How well do first-principles methods describe Ru7B3 (P63mc)?

Density. Calculations give 10.99 g/cm³ with GGA-PBEsol, 10.84 g/cm³ with r²SCAN, 11.18 g/cm³ with LDA and 10.66 g/cm³ with GGA-PBE. Measurements give 10.789 g/cm³ (X-ray).

Volume. Calculations give 11.34 Å³/atom with PET-MAD-S 1.6 (machine-learned potential), 11.33 Å³/atom with r²SCAN, 11.18 Å³/atom with GGA-PBEsol, 11.53 Å³/atom with GGA-PBE and 10.99 Å³/atom with LDA. Experiment gives 11.37 Å³/atom (diffraction).